First-principles data

Formula, Space group, Theory, Result, lab value
tetragonal GaAl2N3, "I-4m2, No. 119", PBEsol, Voigt–Reuss–Hill shear modulus 114.3 GPa; Young's modulus E in the Hill approximation 287.5 GPa; elastic stiffness coefficient c11 390.4 GPa; elastic stiffness coefficient c12 49.33 GPa; elastic stiffness coefficient c13 155.4 GPa, -
orthorhombic ferrous disulfide, -, PET-OMAD-S (machine-learned potential), Voigt–Reuss–Hill shear modulus 126.6 GPa; Young's modulus E in the Hill approximation 301.7 GPa; Poisson's ratio ν_H in the Hill approximation 0.192; longitudinal sound speed in the polycrystalline material 8.060 km s⁻¹; polycrystalline shear wave velocity 4.977 km s⁻¹; elastic Debye temperature θ_D 695.2 K, "FeS2 (Pa-3): transverse speed of sound = 5.006 km/s (295 K, Voigt-Reuss-Hill average of measured elastic constants); FeS2 (phase not stated): Debye temperature = 645 K (calorimetric, low-temperature limit); FeS2 (pyrite, Pa-3): shear modulus = 125.8 GPa, Young's modulus = 286.8 GPa (298 K, average value), Poisson's ratio = 0.16, longitudinal speed of sound = 8.1 km/s (isotropic polycrystalline average)"